Simulation summary

Experimentally, V2O3 (R-3c) has a volume of 9.88 Å³/atom (diffraction). SCAN gives karelianite (vanadium sesquioxide) a volume of 10 Å³ per atom.
Measurements on TlCuSe2 (I-42d) find a volume of 24.81 Å³/atom (diffraction). DFT-LDA predicts that chalcopyrite TlCuSe2 has a volume of 24 Å³ per atom.
r2SCAN meta-GGA predicts that ReB4 in P63/mmc has a formation energy of -0.2 eV per atom.
When PrNi (Cmcm) is measured, the formation enthalpy is -56.2 kJ/mol (by direct synthesis calorimetry). r2SCAN+D4 predicts that PrNi in Cmcm has a formation energy of -0.2 eV per atom.
Experiment gives UB2 (P6/mmm) a volume of 11.28 Å³/atom (diffraction). BEEF-vdW predicts that AlB2-type uranium diboride has a volume of 11 Å³ per atom.
In experiments on BaBr2 (Pnma), the volume is 33.90 Å³/atom (diffraction). PBE+D3 predicts that orthorhombic BaBr2 in Pnma has a volume of 34 Å³ per atom.
Measurements on CuAl2O4 (Fd-3m) find a = 8.086 Å (partly inverse spinel, inversion parameter 0.20). SCAN predicts that CuAl2O4 in Fd-3m has a lattice constant a of 8.062 Å.
Measurements on Pt2Si (I4/mmm) find a volume of 15.49 Å³/atom (diffraction). HSE06 hybrid DFT gives Pt2Si in I4/mmm a volume of 15 Å³ per atom.
As measured, KI (Fm-3m) has a volume of 44.09 Å³/atom (diffraction). optB88-vdW gives rock-salt potassium iodide a volume of 43 Å³ per atom.
DFT (PBE) predicts that half-Heusler ZrCoSb in F-43m, no. 216 has a volume of 19 Å³ per atom.
Experimentally, LiBO2 (P21/c) has a = 5.853, b = 4.346 Å (monoclinic, infinite BO2 chains, single crystal, P2_1/c setting, single-crystal XRD, on the paper's own axes). vdW-DF2 gives monoclinic lithium metaborate a lattice constant a of 5.770 Å, a lattice constant b of 4.427 Å, a lattice constant c of 6.576 Å and a cell angle β of 111.81 degrees.
In the lab, YTe3 (Cmcm) shows a Debye temperature of 184 K (in the charge-density-wave state, from the low-temperature heat capacity, on a single crystal). rev-vdW-DF2 predicts that yttrium tritelluride (YTe3) in Cmcm, no. 63 has a longitudinal speed of sound of 3.40 km/s, a transverse speed of sound of 1.90 km/s and a Debye temperature of 195 K.
Measurements on NiF2 (P42/mnm) find an ordered moment of 2 μB (tetragonal, for Ni, 23 K). PBE+U predicts that rutile NiF2 in P42/mnm has a spin moment of Ni of 1.76 μB.
Measurements on Au1 Si3 Sr1 (I4mm) find a = 4.409, c = 9.947 Å. PBE+D3 predicts that Au1 Si3 Sr1 in I4mm, no. 107 has a lattice constant a of 4.379 Å and a lattice constant c of 9.882 Å.
rev-vdW-DF2 gives chalcopyrite zinc silicon phosphide a volume of 19 Å³ per atom.
Experimentally, Ni1 Sc1 (Pm-3m) has a = 3.171 Å (polycrystal, X-ray diffraction). vdW-DF2 predicts that Ni1 Sc1 in Pm-3m, no. 221 has a lattice constant a of 3.221 Å.